First-principles data

According to r²SCAN, Li3TaO4 (space group I4/mmm) has an E$_f$ of -2.65 eV/atom.

According to r²SCAN, Na$_2$LiVO$_4$ (space group I$\bar{4}$, no. 82) has an atomic volume of 12.9 Å3/atom.

At the r2SCAN+rVV10 level, TlSeCl (space group P2, no. 3) shows a magnetic moment of 0.00 Bohr magnetons per atom.

According to r²SCAN, Mo3O9·H2O (space group P1) has a theoretical band gap of 2.74 eV.

In experiments on GaS (hexagonal, P63/mmc), the formation enthalpy is -209.2 kJ/mol (298 K). At the r2SCAN+rVV10 level, GaS (space group C2/m, no. 12) shows an E$_f$ of -0.65 eV/atom.

According to r2SCAN+U, Sr$_2$BiCoO$_6$ (space group P$\bar{1}$, no. 2) has a magnetic moment of 0.00 Bohr magnetons per atom.

Experimentally, CuI (F-43m) has a volume of 29.08 Å³/atom (diffraction). According to vdW-DF3-opt2, CuI (space group P6$_3$/mmc, no. 194) has an atomic volume of 28.4 Å3/atom.

According to r²SCAN, Rh$_2$Al$_9$ (space group P2$_1$/c, no. 14) has a theoretical band gap of 0.00 eV.